Calculated properties

disodium metasilicate (#9) by HSE06 -> calculated minimum direct energy gap 5.93 eV
Al₄BaS₇ (#186) by r2SCAN -> calculated minimum direct energy gap 2.93 eV
In2Si2O7 (C2/m) by HSE06 -> calculated minimum direct energy gap 4.79 eV
CdLu₂S₄ thiospinel by HSE06 -> calculated minimum direct energy gap 2.14 eV; vs lab value: band gap = 2.5 eV (powder, 300 K, optical)
NaIrTe2 (R-3m) by HSE06 -> calculated minimum direct energy gap 1.61 eV
actinium(III) fluoride (#194) by HSE06 -> calculated minimum direct energy gap 9.10 eV
anticotunnite dicesium selenide by HSE06 -> calculated minimum direct energy gap 2.92 eV
PtSnS (Pca21) by HSE06 -> calculated minimum direct energy gap 1.23 eV
Na₆MgCH₄I₈ (#44) by HSE06 -> calculated minimum direct energy gap 3.49 eV
AsISe (#14) by HSE06 -> calculated minimum direct energy gap 2.21 eV
Ag2ZnBr3Cl (Pmn21) by r2SCAN+rVV10 -> calculated minimum direct energy gap 2.48 eV
O₆RhSc₃ (#146) by HSE06 -> calculated minimum direct energy gap 3.86 eV
NbSe2Cl2 (C2/m) by HSE06 -> calculated minimum direct energy gap 1.67 eV
Ga4Si3O8 (P-1) by HSE06 -> calculated minimum direct energy gap 1.70 eV
AlH₆La (#166) by HSE06 -> calculated minimum direct energy gap 4.04 eV
GeI₂Te₃ (#164) by HSE06 -> calculated minimum direct energy gap 1.26 eV
Ga₄GeS₄ (#82) by HSE06 -> calculated minimum direct energy gap 2.85 eV
niobium oxydibromide (#5) by HSE06 -> calculated minimum direct energy gap 1.89 eV
KPSr (#62) by HSE06 -> calculated minimum direct energy gap 2.28 eV
TlBAs2 (I-42d) by HSE06 -> calculated minimum direct energy gap 0.63 eV
AgGaSe₄Zn₂ (#121) by HSE06 -> calculated minimum direct energy gap 1.84 eV
F₄PbRb₂ (#62) by r2SCAN -> calculated minimum direct energy gap 3.76 eV
N₂ThZn (#36) by HSE06 -> calculated minimum direct energy gap 2.29 eV
TlBiS2 (R-3m) by HSE06 -> calculated minimum direct energy gap 0.83 eV; vs lab value: band gap = 0.4 eV
ClF₆Li₃ (#8) by HSE06 -> calculated minimum direct energy gap 5.86 eV, D_calc 2.49 g cm⁻³, formation energy with respect to competing phases 73 meV per atom
F₃Rb (#72) by HSE06 -> calculated minimum direct energy gap 4.45 eV
Li3BN2 (C2/m) by HSE06 -> calculated minimum direct energy gap 5.10 eV
potassium tin tribromide (#11) by HSE06 -> calculated minimum direct energy gap 3.46 eV
GeSi5P4 (C2/m) by HSE06 -> calculated minimum direct energy gap 1.54 eV
Br₃Cl₃NbRb (#146) by HSE06 -> calculated minimum direct energy gap 2.63 eV
Cs2BiReO6 (R3) by HSE06 -> calculated minimum direct energy gap 3.89 eV
sodium azanide (#59) by HSE06 -> calculated minimum direct energy gap 3.29 eV